Computed values

We ran SevenNet-l3i5 (machine-learned potential) on TiCu2Ga (P4/mmm) and found that its VRH shear modulus G is 40.55 GPa, its Young's modulus E in the Hill approximation is 110.0 GPa, its elastic stiffness coefficient c11 is 176.6 GPa, its elastic stiffness coefficient c12 is 118.3 GPa, its elastic stiffness coefficient c13 is 104.6 GPa and its elastic stiffness coefficient c33 is 146.9 GPa.
When Ag2Zn2TeO6 (C2/m) (at p = 4 GPa) is calculated with r²SCAN (remark: without LO-TO splitting), the maximum zone-center phonon frequency (no LO-TO splitting) is 658 1/cm.
When Hf2Ta3NbN6 (P-6m2) is calculated with PET-OMAD-S (machine-learned potential), the E_form is -1.5 eV atom⁻¹.
We ran r²SCAN on MgCd5S4Te2 (Cm) and found that its cell volume per atom is 28 Å3/atom.
We ran PBEsol+D3(BJ) on RbAgS (P63/mmc) (remark: without LO-TO splitting) and found that its maximum zone-center phonon frequency (no LO-TO splitting) is 239 1/cm.
We ran OFR2 on TiRhCu2 (I4/mmm) and found that its E_form is -0.4 eV atom⁻¹.
We ran PBEsol on VFeF6 (R-3) and found that its net spin moment is 0.4 μB/atom.
We ran PBEsol on SbCrF6 (R-3) and found that its E_form is -2.4 eV atom⁻¹.
When BaLaZn2Si2 (P-3m1) (+2% (0001) biaxial strain) is calculated with HSE06 (remark: without LO-TO splitting), the maximum zone-center phonon frequency (no LO-TO splitting) is 277 1/cm.
When LiSr2CuAs2 (P-6m2) is calculated with r²SCAN, the E_form is -1.1 eV atom⁻¹.
We ran PBEsol on NaRbTe (F-43m) and found that its VRH shear modulus G is 3.28 GPa, its Young's modulus E in the Hill approximation is 9.20 GPa, its elastic stiffness coefficient c11 is 25.74 GPa, its elastic stiffness coefficient c12 is 10.17 GPa and its elastic stiffness coefficient c44 is 1.68 GPa.
When PtPbF6 (R-3) (cell parameters taken from NiPbF6) is calculated with HSE06, the theoretical band gap is 4.2 eV.
When Sc3InN4 (Pm-3m) (at 6 GPa) is calculated with LDA, the cell volume per atom is 11 Å3/atom.
When In2GaP2Sb (P3m1) is calculated with MS-B86bl, the mean density of states in a window of roughly ±0.2 eV centred on EF is 0.083 states/eV per atom.
We ran r2SCAN+D3(BJ)-ATM on Zn2CdTe3 (Cmc21) (remark: without LO-TO splitting) and found that its maximum zone-center phonon frequency (no LO-TO splitting) is 183 1/cm.
When MoPd3 (P63/mmc) is calculated with HSE06 (remark: doubtful: it includes the strain energy of another functional's geometry), the E_form is 0.0 eV atom⁻¹.
As measured, unstrained AgF2 (Pbca) has a volume of 13.80 Å³/atom (diffraction). When AgF2 (P21/c) (-0.5% (001) biaxial strain) is calculated with PET-OMat-S (machine-learned potential), the cell volume per atom is 16 Å3/atom.
As measured, unstrained NiSi (Pnma) has a volume of 12.09 Å³/atom (diffraction). When MnP-type NiSi (Pnma) (-1% (100) biaxial strain) is calculated with r²SCAN, the cell volume per atom is 12 Å3/atom.
When V4WCr (P4/mmm) is calculated with SevenNet-l3i5 (machine-learned potential) (remark: doubtful: the cell is unstable against strain in DFT), the VRH shear modulus G is 53.07 GPa, the Young's modulus E in the Hill approximation is 148.3 GPa, the elastic stiffness coefficient c11 is 315.1 GPa, the elastic stiffness coefficient c12 is 200.2 GPa, the elastic stiffness coefficient c13 is 196.7 GPa and the elastic stiffness coefficient c33 is 342.9 GPa.
When LiO (P-62m) (at 9 GPa) is calculated with r²SCAN, the volumetric change is -8.667 %.
When MgTiZn2 (Fm-3m) is calculated with PBEsol, the softest optical mode frequency at q = 0 (negative if unstable) is 140.6 1/cm and the electronic mean free path ℓ at 300 K is 11.16 nm.
We ran rVV10 on LaHTeSe (Pm) and found that its E_form is -1.0 eV atom⁻¹.
When Cd3S2Se (Immm) is calculated with LDA, the mean density of states in a window of roughly ±0.2 eV centred on EF is 0.200 states/eV per atom.
We ran r2SCAN+D3(BJ) on Sc4Se3SCl4 (Fmm2) (+1% (001) biaxial strain) and found that its lattice parameter along the a axis is 7.517 Å, its lattice parameter b is 10.67 Å, its lattice constant c is 14.68 Å, its density is 3.332 g/cm3, its average nearest-neighbor distance is 2.558 Å and its shortest S–X distance (X in the first shell) is 2.589 Å.